{"formula": "monoclinic Ru2CuAl6", "sg": "No. 12", "xc": "GGA-PBEsol", "volume [Å³/atom]": 14}
{"formula": "monoclinic MgInGaSnN4", "sg": "No. 6", "xc": "GGA-PBEsol", "volume [Å³/atom]": 14}
{"formula": "cuprite (cuprous oxide)", "xc": "GGA-PBE", "volume [Å³/atom]": 13, "observed": "volume = 12.97 Å³/atom (diffraction)"}
{"formula": "tetragonal ordered InSb0.5As0.5", "sg": "No. 115", "xc": "PW91", "volume [Å³/atom]": 33}